First-principles data

Calculations on Os3CuAl6 [P4/mmm] (compare: mixture) with PBEsol yield a V0 (PBEsol) of 13.56 Å^3/atom and an energy of formation ΔEf (GGA-PBEsol) of -0.455 eV/atom.
Calculations on AlCo₇ [Im3̄m, #229] (compare: mixture) with PBEsol yield a V0 (PBEsol) of 10.78 Å^3/atom, an energy of formation ΔEf (GGA-PBEsol) of -0.037 eV/atom and a PBEsol max. site moment of 1.76 Bohr magnetons.
Measurements on Ni2Y (Fd-3m) find a volume of 15.26 Å³/atom (diffraction). Calculations on Ni₂Y [Fd3̄m, #227] (compare: elements) with PBEsol yield a V0 (PBEsol) of 14.72 Å^3/atom and an energy of formation ΔEf (GGA-PBEsol) of -0.439 eV/atom.
With PBEsol, we obtain for ThNiBa₂O₆ [Fm3̄m, #225] (compare: mixture) a V0 (PBEsol) of 14.07 Å^3/atom and an energy of formation ΔEf (GGA-PBEsol) of -2.550 eV/atom.